[r2SCAN] Cu2HfS3 [P21/m]: cell volume per atom = 19.0 Å^3/atom
[r2SCAN+rVV10] Pb(SCN)2 [C2/c]: cell volume per atom = 18.3 Å^3/atom [measured: volume = 18.62 Å³/atom (diffraction)]
[r2SCAN] Ba2Pt2Ag [Immm]: cell volume per atom = 26.4 Å^3/atom
[r2SCAN] TaRu2Be [Fm-3m]: cell volume per atom = 13.5 Å^3/atom
[r2SCAN+U] Mn3Fe5O12 [P1]: cell volume per atom = 10.5 Å^3/atom
[r2SCAN] Mg5Ni [C2/m]: cell volume per atom = 19.2 Å^3/atom
[r2SCAN] TiVW4 [C2/m]: cell volume per atom = 15.5 Å^3/atom
[r2SCAN] Sr2ScS3 [P-3m1]: cell volume per atom = 23.6 Å^3/atom